Simulation summary

According to r2SCAN, a Sn2Ag4Se5(10-11) slab (R-3m) (d_slab = 7.2 Å) has a specific surface energy of 0.13 J/m². According to r2SCAN, a neutral In-site vacancy (V_In) (site 1 of 3) in Sn3In5Au4 (Fmm2) (24-site supercell) has an average outward breathing displacement of the defect's nearest neighbours of 0.085 Å and a largest displacement of a host atom of 0.250 Å. According to r2SCAN, a RhIrGe4(100) slab (I41/amd) (d_slab = 8.3 Å) has a workfunction of 4.73 eV. According to MS-B86bl, a neutral Cd-site vacancy (V_Cd) (next to 1 Se and 3 Te) in ordered Cd0.6Hg0.4Se0.4Te0.6 (Cm) (30-atom supercell, elemental reference states) (remark: doubtful: it includes the strain energy of another functional's geometry) has an energy of formation of 2.41 eV. According to MACE-MPA-0 (machine-learned potential), a Ni-on-Al substitution (Ni_Al) in SnAl2Ag9 (P4/mmm) (1/4 substitution) has a substitutional energy of 0.88 eV. According to PBEsol, MoCr2W2ZrN6 (P312) (remark: doubtful: the cell and its end members may not have kept one structure) has a mixing energy relative to ZrW2Mo3N6 and ZrW2Cr3N6 in the P312 structure of 19.28 meV per atom. At the r2SCAN level, Zr2Pd4ZnAl (P-3m1) shows a ΔHf of -0.77 eV per atom. At the HSE06 level, V2BaF6 (P-31m) (remark: not the ground state) shows a net magnetization of 0.67 Bohr magnetons per atom. At the HSE06 level, a Cr-on-Ta substitution (Cr_Ta) in rock-salt tantalum carbide (Fm-3m) (1/16 substitution) shows a near-Fermi-level density of states (DOS, window half-width ≈ 0.4 eV) of 0.269 states/eV per atom, a degree of spin polarisation around EF of 0.44 % and a maximum local spin moment of 2.461 Bohr magnetons. According to r2SCAN+D3(BJ), a Bi-on-Ta substitution (Bi_Ta) in VWTa2S8 (P-6m2) (1/6 substitution) has a substitutional energy of 5.48 eV. According to PBEsol, an ordered Cd0.5Hg0.5S(010) slab (Pmc21) (d_slab = 7.2 Å) has an ionisation energy of 5.80 eV. According to SevenNet-l3i5+D3(BJ) (machine-learned potential), SnZrSr2O6 (P21/c) has a compression modulus of 155 GPa. At the r2SCAN+rVV10 level, a neutral F-site vacancy (v_F) in perovskite potassium vanadium trifluoride (40-atom supercell, elemental reference states) (remark: not the ground state) shows an energy of formation of 6.37 eV. According to rVV10, a Sc-on-Mo substitution (Sc_Mo) in VMo2ZrS8 (Imm2) (1/4 substitution) has a near-Fermi-level density of states (DOS, window half-width ≈ 0.4 eV) of 0.507 states/eV per atom, a degree of spin polarisation around EF of 27.57 %, a net spin magnetization integrated over the cell of 1.285 Bohr magnetons and a maximum local spin moment of 0.900 Bohr magnetons. According to SOGGA11, a Ga-on-Pb substitution (Ga_Pb) in cesium lead bromide (CsPbBr3) (R-3c) (1/6 substitution) (remark: doubtful: the moment doesn't fit the electron count, so bands are partly filled on this k-mesh) has a net spin magnetization integrated over the cell of 0.556 Bohr magnetons and a maximum local spin moment of 0.146 Bohr magnetons. According to optB88-vdW, a HgAsP(11-20) slab (R3m) (d_slab = 3.5 Å) has a workfunction of 4.48 eV. At the revTPSS level, Al6NbTi (C2/m) shows a near-Fermi-level density of states (DOS, window half-width ≈ 0.4 eV) of 0.328 states/eV per atom. At the r2SCAN level, ZrGe (Pnma) shows a near-Fermi-level density of states (DOS, window half-width ≈ 0.4 eV) of 0.291 states/eV per atom. At the PET-OMat-S (machine-learned potential) level, GaAlZnSeTe3 (P1) shows a ΔHf of -0.50 eV per atom. According to HSEsol, a EuFCl(100) slab (P4/nmm) (d_slab = 10.1 Å) has an ionisation energy of 3.56 eV. According to PBEsol, a neutral Se-site vacancy (v_Se) in Ni3VSe4 (P-43m) (32-atom supercell, elemental reference states) has an energy of formation of 3.10 eV. According to rev-vdW-DF2, Mn3Ge (Pm-3m) has a near-Fermi-level density of states (DOS, window half-width ≈ 0.2 eV) of 1.125 states/eV per atom, a mean Fermi velocity ⟨vF⟩ of 1.855 10⁵ m/s, a degree of spin polarisation around EF of 63.64 % and a maximum local spin moment of 1.640 Bohr magnetons. Experimentally, Mn3Ge (P63/mmc) has an ordered moment of 2.5 μB (for Mn, roughly, at 100 K, by neutron diffraction, on a powder). According to DD-r2SCANH, Ba3SiS3O2 (Cmm2) has a median optical excitation energy of 9.093 eV. According to PBEsol, a neutral H interstitial defect (H_i) in Bi2RuSc6 (P-62m) (27-atom supercell, elemental reference states) has an energy of formation of -0.85 eV.